When unstrained MoPt2Si3 (Pmc21) is measured, the volume is 14.57 Å³/atom (293 K, diffraction). With PET-OMAD-S (machine-learned potential), we obtain for orthorhombic MoPt2Si3 (Pmc2_1, No. 26) (+1% biaxial strain in the (001) plane) a volume of 14.7 A^3/atom.
Calculations on trigonal Sc2AlN3 (P-3m1, No. 164) (P-3m1 order with 17% unlike pairs) with MACE-MPA-0 (machine-learned potential) yield a volume of 10.5 A^3/atom.
Measurements on LaScO3 (Pnma) find a volume of 13.31 Å³/atom (diffraction). With r²SCAN, we obtain for trigonal lanthanum scandate (P3m1, No. 156) a volume of 13.9 A^3/atom.
Calculations on rhombohedral Pb2SeTe (R-3m, No. 166) (-0.5% biaxial strain in the (0001) plane) with PET-OMat-S (machine-learned potential) yield a volume of 32.5 A^3/atom.
Calculations on Be4CuAl (F-43m) (-1.5% biaxial strain in the (110) plane) with CHGNet 0.3.0 (machine-learned potential) yield a volume of 9.5 A^3/atom.
When unstrained LaPd5 (P6/mmm) is measured, the volume is 17.97 Å³/atom (diffraction). With WC, we obtain for hexagonal LaPd5 (P6/mmm, No. 191) (+3% biaxial strain in the (0001) plane) a volume of 18.7 A^3/atom.
With GGA-PBEsol, we obtain for Cu4SbAs (P4mm) a volume of 14.8 A^3/atom.
With LDA, we obtain for Mg2CdZn2O5 (R3m) (+1.5% biaxial strain in the (10-10) plane) a volume of 12.5 A^3/atom.
Calculations on Ba2SnTiO6 (Fm-3m) (+2% biaxial strain in the (001) plane) with PET-OMat-S+D3(BJ) (machine-learned potential) yield a volume of 14.0 A^3/atom.
With GGA-PBEsol, we obtain for tetragonal Mg2SnSiN4 (I-4, No. 82) (-1% biaxial strain in the (001) plane) a volume of 12.1 A^3/atom.
With GGA-PBEsol, we obtain for cubic RbOs2S6 (Fd-3m, No. 227) a volume of 23.5 A^3/atom.
Measurements on SrNbO3 (Pnma) find a volume of 13.07 Å³/atom (diffraction). With CHGNet 0.3.0 (machine-learned potential), we obtain for orthorhombic perovskite SrNbO3 a volume of 13.5 A^3/atom.
Experiment gives ScN (Fm-3m) a volume of 11.39 Å³/atom (diffraction). With r²SCAN, we obtain for B1 scandium mononitride a volume of 11.5 A^3/atom.
With SevenNet-l3i5 (machine-learned potential), we obtain for antiperovskite Mn3InC (Pm-3m) a volume of 12.3 A^3/atom.
With GGA-PBE, we obtain for trigonal TaNbVN3 (P3m1, No. 156) (+3.6% biaxial strain in the (0001) plane) a volume of 10.9 A^3/atom.
With GGA-PBE, we obtain for PtCoOSe (R3m) (+0.75% uniaxial strain along [1-100]) a volume of 14.3 A^3/atom.
Calculations on ZnGa6SiN8 (P-42m) with PET-OMat-S (machine-learned potential) yield a volume of 11.5 A^3/atom.
When YNbO4 (C2/c) is measured, the volume is 12.22 Å³/atom (diffraction). With GGA-PBEsol, we obtain for YNbO4 (P-1) a volume of 12.2 A^3/atom.
When CaMoO3 (Pnma) at ambient pressure is measured, the volume is 11.84 Å³/atom (diffraction). Calculations on cubic CaMoO3 (Pm-3m, No. 221) (at 20 GPa) with WC yield a volume of 11.2 A^3/atom.
With GGA-PBEsol, we obtain for cubic MgCdSc4O8 (F-43m, No. 216) a volume of 12.4 A^3/atom.
Calculations on hexagonal ZrWN2 (P-6m2, No. 187) with WC yield a volume of 12.7 A^3/atom.
Calculations on Li2TaNbO6 (R3) (-1.2% uniaxial strain along [11-20]) with GGA-PBEsol yield a volume of 10.4 A^3/atom.
With PET-MAD-S 1.6 (machine-learned potential), we obtain for tetragonal Sr2HfTiO6 (P4/mmm, No. 123) (-0.8% biaxial strain in the (001) plane) a volume of 12.8 A^3/atom.
Calculations on trigonal TaHfC2 (P-3m1, No. 164) with GGA-PBEsol yield a volume of 12.2 A^3/atom.